Calculated properties

r²SCAN+rVV10 run on Mg2AgInTe4 (space group No. 121), lead substituting for indium (Pb_In), 1 in 5 finished: substitution energy = 1.17 eV
r²SCAN+D3(BJ) run on Sr2MgGa3Al4 (space group No. 21), silicon substituting for gallium (Si_Ga) (5-fold site), 1 in 9 finished: substitution energy = 0.41 eV
r²SCAN run on Zr3PtCu2Al3 (space group P-62m), (10-10) surface, 17.0 Å film finished: avg. NN distance r_NN = 2.582 Å, z_max − z_min of the slab's atomic positions = 15.84 Å, shortest nearest-neighbor distance = 2.466 Å
HSE06 run on YGa3Al2 (space group No. 164), (11-20) face, 11.3 Å film (remark: doubtful: it includes the strain energy of another functional's geometry) finished: surface formation energy = 1.04 J/m²
BEEF-vdW run on CaMg6Cu6 (space group No. 191), neutral missing magnesium atom (v_Mg) (15-fold site), 39-atom cell finished: DOS near E_F (about ±0.4 eV) = 0.446 states/eV per atom
HSE06 run on In8P5Sb3 (space group P1), Te substituting for Sb (site 1 of 3), 1 in 6 finished: calculated occupied-unoccupied gap = 0.000 eV
HSE06 run on CoNi4 (space group No. 87), (1 1 0) face, 7.8 Å film (remark: doubtful: it includes the strain energy of another functional's geometry) finished: surface formation energy = 2.06 J/m²
r²SCAN run on Sc5ZrP6 (space group No. 12), neutral missing phosphorus atom (v_P) (site 2 of 2), 36-atom cell, from the pure elements finished: formation energy E_f = 3.47 eV
HSE06 run on beta-SrCN2 (space group R-3m), (10-10) surface, 5.7 Å film finished: avg. NN distance r_NN = 1.535 Å, z_max − z_min of the slab's atomic positions = 5.167 Å, shortest nearest-neighbor distance = 1.187 Å
PBEsol run on epsilon-FeSi finished: a-axis lattice constant = 4.403 Å; vs observed: a = 4.487 Å (single crystal, powder X-ray diffraction)
r²SCAN run on Ca9In4 (space group No. 87) finished: E_f = -0.42 eV atom⁻¹
r²SCAN run on VIr3In2 (space group No. 123), (1 1 0) face, 6.2 Å film finished: surface formation energy = 1.82 J/m²